Computed values

Cu2O [Pn-3m] (+0.8% biaxial strain in the (001) plane) was studied in rigid-ion Morse (force field) (remark: without LO-TO splitting), where its highest Γ-point phonon frequency equals 714 cm-1. In the lab, unstrained Cu2O (cuprite, Pn-3m) shows a highest zone-centre phonon of 605 cm⁻¹ (single crystal, infrared reflectance with Kramers-Kronig transformation).

AgCuAl [P3m1] (pressurized to 6 GPa) was studied in r²SCAN, where its average volume per atom equals 14.1 Å³ per atom.

Hf2Si2SO7 [Cm] ([100], [010] shear strain component = +5.4%) was studied in r²SCAN, where its strain-induced change in total energy equals 5.963 meV per atom and its shear stress σ_s equals 2.903 GPa.

Within GGA-PBE, Ca3AsSb [Pmm2] (-1% (001) biaxial strain) (remark: doubtful) is found to have a hole eff. mass (directional harmonic avg.) of 0.646 m₀.

Within GGA-PBE, Li2PbTiO4 [I-4m2] is found to have a theoretical bandgap of 0.37 eV.

GaAl2P3 [C2221] was studied in PET-OMAD-S (machine-learned potential), where its ΔE relative to the C222 configuration equals 0.040 meV per atom.

Ga2Al2As3Bi [Pm] (-1.5% (001) biaxial strain) was studied in HSEsol (remark: doubtful: the step to a band edge, which was taken from another method's bands, may not hold here), where its theoretical bandgap equals 0.00 eV.

Within GGA-PBEsol, B-phase VO2 (-1% [100] uniaxial strain) is found to have an average volume per atom of 11.0 Å³ per atom. In experiments on unstrained VO2 (C2/m), the volume is 11.42 Å³/atom (diffraction).

SnVH3 [Cmcm] was studied in optB88-vdW, where its mean density of states in a window of roughly ±0.2 eV centred on E_F equals 0.381 states/eV per atom, its degree of spin polarisation around E_F equals 40.59 % and its largest local magnetic moment (spin contribution) equals 1.360 Bohr magnetons.

Within GGA-PBE, vysotskite (PdS) is found to have a shear modulus (VRH average) of 32.33 GPa, a Hill Young's modulus E_H of 88.55 GPa, an elastic constant C11 of 159.9 GPa, an elastic constant C12 of 88.19 GPa, an elastic constant C13 of 85.50 GPa and an elastic constant C33 of 181.3 GPa.

Within PET-OMat-S (machine-learned potential), PtAl [P4/mmm] is found to have an average volume per atom of 14.8 Å³ per atom.

MoPtNi [Imm2] was studied in MACE-MPA-0 (machine-learned potential), where its average volume per atom equals 14.0 Å³ per atom.